When AgCuHgSnSe4 (space group Aem2) is calculated with r2SCAN meta-GGA, the mass per unit volume is 6.284 g/cm^3, the mean nearest-neighbour (NN) spacing is 2.507 Å, the cell parameter a is 8.318 Å, the cell length b is 8.322 Å and the c-axis length is 12.32 Å. We ran HSE06+D3 on C5H9F4Hg2NO2 (space group P1, No. 1) and found that its mass per unit volume is 4.046 g/cm^3, its mean nearest-neighbour (NN) spacing is 1.334 Å, its cell parameter a is 6.370 Å, its cell length b is 8.453 Å, its c-axis length is 9.846 Å and its avg. 1NN shell distance (F site) is 2.110 Å. We ran r2SCAN meta-GGA on Ir2NiCuAl6 (space group Amm2, No. 38) and found that its mass per unit volume is 8.211 g/cm^3, its mean nearest-neighbour (NN) spacing is 2.546 Å, its cell parameter a is 4.407 Å, its cell length b is 4.408 Å, its c-axis length is 13.92 Å and its mean Ir-site bond distance (CN = 14) is 2.775 Å. When Ga2SbNAs2 (space group P3m1, No. 156) is calculated with r2SCAN meta-GGA, the mass per unit volume is 5.864 g/cm^3, the mean nearest-neighbour (NN) spacing is 2.224 Å, the cell parameter a is 3.381 Å and the c-axis length is 24.32 Å. When C28F14O6 (space group P21/c) is calculated with rVV10, the mass per unit volume is 2.046 g/cm^3, the mean nearest-neighbour (NN) spacing is 1.334 Å, the cell parameter a is 7.046 Å, the cell length b is 8.459 Å, the c-axis length is 19.25 Å and the interaxial angle β in the conventional cell is 98.98 °. We ran r2SCAN meta-GGA on Ca2N2Cl (space group C2/c, No. 15) and found that its mass per unit volume is 2.804 g/cm^3, its mean nearest-neighbour (NN) spacing is 1.997 Å, its cell parameter a is 13.93 Å, its cell length b is 3.905 Å, its c-axis length is 6.430 Å and its interaxial angle β in the conventional cell is 103.4 °. When CIAs (space group Pmmn, No. 59) is calculated with HSE06+D3, the mass per unit volume is 3.033 g/cm^3, the mean nearest-neighbour (NN) spacing is 1.760 Å, the cell parameter a is 4.623 Å, the cell length b is 6.776 Å, the c-axis length is 7.474 Å and the avg. 1NN shell distance (As site) is 1.652 Å. We ran DFT (PBEsol) on InB4N5 (space group I-4, No. 82) and found that its mass per unit volume is 5.189 g/cm^3, its mean nearest-neighbour (NN) spacing is 1.624 Å, its cell parameter a is 6.084 Å, its c-axis length is 3.944 Å and its mean In-site bond distance (CN = 4) is 2.026 Å. We ran DFT (PBEsol) on ordered In0.6Ga0.4Bi (space group P4/mmm, No. 123) and found that its mass per unit volume is 9.493 g/cm^3, its mean nearest-neighbour (NN) spacing is 3.217 Å, its cell parameter a is 3.741 Å, its c-axis length is 19.11 Å and its avg. 1NN shell distance (Bi site) is 3.442 Å. When Ni3Pd6Sn2Bi (space group P3m1, No. 156) is calculated with r2SCAN meta-GGA, the mass per unit volume is 11.31 g/cm^3, the mean nearest-neighbour (NN) spacing is 2.621 Å, the cell parameter a is 4.422 Å, the c-axis length is 10.94 Å and the avg. 1NN shell distance (Pd site) is 2.831 Å. We ran r2SCAN meta-GGA on Ta (space group Im-3m, No. 229) and found that its mass per unit volume is 16.65 g/cm^3, its mean nearest-neighbour (NN) spacing is 2.862 Å, its cell parameter a is 3.305 Å and its closest interatomic contact involving tantalum is 2.862 Å. As measured, it has a density of 16.6 g/cm³ (at STP) and a = 3.304 Å (X-ray powder diffraction). We ran r2SCAN+rVV10 on Ag2WBr6 (space group R-3, No. 148) and found that its mass per unit volume is 6.074 g/cm^3, its mean nearest-neighbour (NN) spacing is 2.573 Å, its cell parameter a is 6.907 Å, its c-axis length is 17.45 Å and its mean W-site bond distance (CN = 6) is 2.521 Å.